DFT results

When In$_{3}$Pd$_{2}$ (#164) (biaxially strained by +2.4% in the (0001) plane, cell otherwise fixed) is calculated with DFT (r2SCAN), the mean nearest-neighbour distance is 2.783 Å, the shortest Pd–neighbor distance in the first coordination shell is 2.774 Å and the d$_{max}$ from Pd to its first coordination shell is 3.153 Å.

When NiInSn (R3m) is calculated with SevenNet-0 (machine-learned potential), the cell volume per atom is 20.5 Å³/atom.

When In$_{2}$Au$_{3}$Ag$_{3}$ (#5) ((001)-plane biaxial strain: +1%) is calculated with DFT (r2SCAN), the lattice parameter a is 6.053 Å, the unit-cell edge length b is 16.57 Å, the c-axis lattice parameter is 5.895 Å, the density is 12.85 g/cm^3, the mean nearest-neighbour distance is 2.922 Å and the shortest In–neighbor distance in the first coordination shell is 2.917 Å.

We ran PBEsol+DMFT on CoMn$_{2}$Si (#216) and found that its largest long-lived d-shell local moment in the paramagnetic state is 3.071 Bohr magnetons and its maximum instantaneous local moment of a d shell is 3.334 Bohr magnetons.

When Ni$_{2}$Pt$_{3}$Co$_{2}$ (#107) (uniaxial [110] strain of -1.2%) is calculated with hybrid DFT (HSE06) (remark: doubtful: the cell isn't fully relaxed), the computed band gap is 0.00 eV.

We ran rev-vdW-DF2 on Ta$_{2}$WS$_{2}$Se$_{4}$ (#156) and found that its cell volume per atom is 21.3 Å³/atom.

We ran DFT (r2SCAN) on Pt$_{2}$La$_{3}$CaSi$_{2}$ (#8) and found that its density is 7.364 g/cm^3, its mean nearest-neighbour distance is 2.778 Å, its lattice parameter a is 11.44 Å, its unit-cell edge length b is 8.719 Å, its c-axis lattice parameter is 8.912 Å and its lattice parameter β (conventional cell) is 113.6 degrees.

We ran rev-vdW-DF2 on Cr$_{2}$Se$_{2}$ClI (#25) ((001)-plane biaxial strain: +2%) and found that its maximum local spin moment is 3.016 Bohr magnetons, its strain energy is 6.555 meV atom⁻¹ and its average in-plane stress (σ$_{xx}$ + σ$_{yy}$)/2 (tensile > 0) is 2.175 GPa.

We ran LAK on GaPdV$_{6}$ (#200) and found that its computed band gap is 0.00 eV.

We ran DFT-PBEsol on AuOs$_{2}$Y$_{3}$ (#123) and found that its E$_{form}$ is -0.34 eV atom⁻¹.

When ZnLiNaO$_{2}$ (#156) is calculated with DFT (r2SCAN), the cell volume per atom is 10.7 Å³/atom.

We ran DFT (r2SCAN) on Ga3Al2N2As3 (Cm) and found that its cell volume per atom is 17.2 Å³/atom.

We ran DFT (r2SCAN) on W5Ta (P4/mmm) (-1% biaxial strain in the (001) plane) and found that its lattice parameter a is 3.155 Å, its c-axis lattice parameter is 9.686 Å, its density is 18.95 g/cm^3, its mean nearest-neighbour distance is 2.743 Å, its shortest Ta–neighbor distance in the first coordination shell is 2.783 Å and its d$_{max}$ from Ta to its first coordination shell is 2.783 Å.

We ran PET-OMat-S+D3(BJ) (machine-learned potential) on copper gallium diselenide (CuGaSe$_{2}$) (#72) and found that its cell volume per atom is 20.5 Å³/atom. When CuGaSe2 (I-42d) is measured, the volume is 21.76 Å³/atom (293 K, diffraction).

When NpP (P-6m2) is calculated with hybrid DFT (HSE06), the computed band gap is 0.00 eV.

We ran DFT (r2SCAN) on magnesium oxide (MgO) (#221) (at 16 GPa) and found that its cell volume per atom is 8.3 Å³/atom. Experiment gives MgO (Fm-3m) at ambient pressure a volume of 9.28 Å³/atom (77 K, diffraction).

We ran DD-RSH-CAM on VNbSc$_{2}$O$_{8}$ (#38) and found that its computed band gap is 6.29 eV.

When Cd$_{2}$Zn$_{2}$S$_{2}$TeSe (#123) is calculated with PET-MAD-S 1.6 (machine-learned potential) (remark: without LO-TO splitting), the top zone-centre optical mode is 252 cm^-1.

When NiCoRuV (#47) (in the unit cell of VRuCoPt) is calculated with PBEsol+DMFT, the largest long-lived d-shell local moment in the paramagnetic state is 0.674 Bohr magnetons, the maximum instantaneous local moment of a d shell is 1.890 Bohr magnetons and the ratio of the quasiparticle effective mass to the band mass is 1.839.

We ran mTASK on SnTiZrS$_{6}$ (#146) ((0001)-plane biaxial strain: -1%) and found that its computed band gap is 1.33 eV.

When Pt$_{2}$V$_{2}$Se$_{5}$Te$_{3}$ (#156) is calculated with rVV10, the spin polarisation in the vicinity of the Fermi level is 61.44 %, the Hill-averaged shear modulus G$_{H}$ is 17.24 GPa, the polycrystalline Young's modulus (Hill) is 45.83 GPa, the elastic stiffness c11 is 95.19 GPa, the elastic stiffness c12 is 51.78 GPa and the elastic stiffness c13 is 30.53 GPa.

When Bi$_{4}$Sb$_{2}$Te$_{9}$ (#8) is calculated with rev-vdW-DF2, the computed band gap is 0.16 eV.

We ran PET-OMat-S (machine-learned potential) on ScTaMn4 (P4/mmm) (remark: without LO-TO splitting) and found that its top zone-centre optical mode is 264 cm^-1.

We ran HISS on urea phase I (CH$_{4}$N$_{2}$O) (at 3 GPa) and found that its computed E$_{g}$^dir is 7.676 eV and its hole effective mass m$_{h}$* harmonically averaged over directions is 4.184 m0. In experiments on CH4N2O (P-421m) at ambient pressure, the optical gap is 6.18 eV (optical data).

When C$_{12}$H$_{12}$S$_{4}$ (#14) is calculated with optB88-vdW, the hole effective mass m$_{h}$* harmonically averaged over directions is 0.900 m0.

When ThPb (Pm-3m) is calculated with PBEsol+SOC, the near-Fermi-level density of states (DOS, window half-width ≈ 0.2 eV) is 1.274 states/eV per atom and the energy relative to the P4/mmm phase is 67.76 meV atom⁻¹.

When Ga$_{4}$Mg$_{5}$Au (#166) is calculated with PET-MAD-S 1.6 (machine-learned potential), the elastic stiffness c44 is 30.08 GPa, the isotropic Poisson ratio (VRH) is 0.322, the polycrystalline longitudinal sound velocity is 4.019 km/s, the speed of sound (shear waves, polycrystal) is 2.061 km/s and the elastic-constant Debye temperature T$_{D}$ is 257.7 K.

We ran DFT (r2SCAN) on BiBa$_{2}$SbO$_{2}$Te$_{3}$ (#8) and found that its E$_{form}$ is -1.57 eV atom⁻¹.

When NiHf (P31m) is calculated with WC, the near-Fermi-level density of states (DOS, window half-width ≈ 0.4 eV) is 0.908 states/eV per atom.

When AuAg$_{3}$Ti$_{3}$ (#65) is calculated with DFT (r2SCAN), the near-Fermi-level density of states (DOS, window half-width ≈ 0.4 eV) is 0.502 states/eV per atom, the spin polarisation in the vicinity of the Fermi level is 6.94 % and the maximum local spin moment is 0.680 Bohr magnetons.

We ran DFT (r2SCAN) on HfTi2Si3 (C2/c) and found that its cell volume per atom is 15.5 Å³/atom.

When TiHfSe$_{2}$Te$_{2}$ (#156) (at 1.5 GPa) is calculated with rMS-RPBEl, the near-Fermi-level density of states (DOS, window half-width ≈ 0.2 eV) is 0.288 states/eV per atom.